Computed values

Task: estimate the PBE result for Pb4Nb2O9 (P-3m1).
Answer: volume 16 Å³/atom

Task: estimate the PBEsol result for WN (P63mc) (-2.4% biaxial strain in the (0001) plane).
Answer: volume 11 Å³/atom
In experiments on unstrained WN (P-6m2), the volume is 10.23 Å³/atom (diffraction).

Task: estimate the PBE result for TaSi (P6_3/mmc) (under 4.5 GPa).
Answer: volume 20 Å³/atom

Task: estimate the r2SCAN result for Al2AsSb (R3m) (+2% uniaxial strain along [11-20]).
Answer: volume 26 Å³/atom